Simulation summary

| compound | space group | system | functional | computed band gap Eg [eV] | observed |
|---|---|---|---|---|---|
| C13H16Ru | P212121 | - | rVV10 | 2.94 | - |
| ZnAs2Te | R3m | - | rVV10 | 0.34 | - |
| Na2CeN2 | P-3m1 | - | DFT-HSE06 | 2.82 | - |
| hafnium platinum selenide (HfPt2Se6) | C2/m | constrained to the TiPt2Se6 lattice | HSE06+D3(BJ) | 0.66 | - |
| intermetallic Y2Ag4In3 | P-3m1 | - | DFT-HSE06 | 0.00 | - |
| TiSiC2 | R3m | R3m site ordering, fraction of unlike pairs = 25% | DFT-PBEsol | 0.99 | - |
| bcc vanadium | - | +2% biaxial (111) strain at constant perpendicular cell length | DFT-HSE06 | 0.00 | unstrained V (Im-3m): band gap 0 eV (a metal, no gap) |
| intermetallic Mg2YIn3 | Cmmm | - | DFT-r2SCAN | 0.00 | - |
| intermetallic TaV3Cu2 | Pm | - | DFT (LDA) | 0.00 | - |
| intermetallic TaMoCo2 | P21/m | - | DFT-PBEsol | 0.00 | - |
| Cs2SCl4Br2 | I4/mmm | - | HLE16 | 2.29 | - |
| BeCu2GeS4 | I-4 | - | DFT-r2SCAN | 1.29 | - |